TlAlMo2O8 in P-3m1, n-type carriers by r2SCAN+SOC → peak thermoelectric power factor per relaxation time at room temperature 21 ×10¹⁰ W/(m K² s), peak thermoelectric power factor per relaxation time at 600 K 25 ×10¹⁰ W/(m K² s), peak thermoelectric power factor per relaxation time at 900 K 23 ×10¹⁰ W/(m K² s)
NiV2Te2O10 in P-1 by r2SCAN+U → V/N 11.9 Å3/atom [experiment: volume 11.92 Å³/atom (293 K, diffraction)]
La6SbO12 in R-3 by r²SCAN → average La vibrational frequency ωav 123 cm-1, average Sb vibrational frequency ωav 212 cm-1, average O vibrational frequency ωav 339 cm-1
Ag2Zr(SeO3)2F2 in Cmce by r²SCAN (remark: has imaginary modes; without LO-TO splitting) → highest optical phonon frequency at Γ 838 cm-1
CuInS2 in Pna21 by r²SCAN → Cu RMS displacement per axis at 0 K 0.054 Å, In RMS displacement per axis at 0 K 0.041 Å, S RMS displacement per axis at 0 K 0.051 Å
Bi2FeIrO8 in Cmmm by r2SCAN+U (remark: has imaginary modes; may be too low, without LO-TO splitting) → largest phonon frequency in the Brillouin zone 642 cm-1
Sr4Sn3O10 in I4/mmm by r²SCAN (remark: without LO-TO splitting) → highest optical phonon frequency at Γ 762 cm-1
GdMoO5 in P21/c by r²SCAN (remark: has imaginary modes; without LO-TO splitting) → highest optical phonon frequency at Γ 988 cm-1
SrS2 in I4/mcm by r²SCAN (remark: without LO-TO splitting) → highest optical phonon frequency at Γ 485 cm-1 [experiment: SrS2 (C2/c): highest zone-centre phonon 474 cm⁻¹ (nanostructure, Raman)]
Sc3GaN in Pm-3m by r²SCAN → average Sc vibrational frequency ωav 226 cm-1, average Ga vibrational frequency ωav 138 cm-1, average N vibrational frequency ωav 491 cm-1
InAsO3 in R3m by r²SCAN → energy above the convex hull 39 meV/atom, cohesive energy 4.28 eV atom⁻¹, density 5.07 g/cm³
MgVSi2O6 in C2/c by r2SCAN+U → phonon free energy at 50 K 91 meV/atom, phonon free energy at 100 K 90 meV/atom, phonon free energy at 200 K 84 meV/atom, phonon free energy at 298 K 73 meV/atom, phonon free energy at 600 K 6 meV/atom, phonon free energy at 1000 K -134 meV/atom
Rb4CdCl6 in R-3c by r2SCAN+rVV10 and r2SCAN → wavenumber of the most intense infrared band 148 cm-1, integrated molar absorption coefficient of the strongest IR band 328 km/mol, ΣI_IR 1039 km/mol, highest longitudinal-optic (LO) polar mode frequency 212 cm-1
Ag2SnGeS4 in Pmn21 by r²SCAN → thermal-expansion term (dE_g/dT)_TE at room temperature -0.06 meV/K, band gap shift due to zero-point lattice expansion -2 meV, ΔEg(300 K) from thermal expansion (incl. zero-point) -20 meV
NiPtSi2 in P21/m, at 300 K by r²SCAN (remark: metallic, and in good metals electrons carry most of the heat; the lattice part leaves out scattering by electrons, so may be too high) → Wiedemann–Franz estimate of κe at room temperature 34 W/m·K, lattice thermal conductivity κL 5.7 W/m·K, lattice thermal conductivity κ_pure of isotopically pure material 5.7 W/m·K, lattice thermal conductivity at a crystallite size of 100 nm 3.5 W/m·K, lattice thermal diffusivity (D_lat) 2.1 mm²/s, isochoric heat capacity Cv 2.73 MJ/(m³ K), specific-heat-weighted anharmonic phonon linewidth in percent of frequency 1.7
SnTaNbO6 in Cm by r²SCAN → powder d_eff 3.17 pm/V, largest nonlinear optical coefficient d with fundamental and second harmonic polarised in the same direction 5.34 pm/V, Miller's delta 0.058 pm/V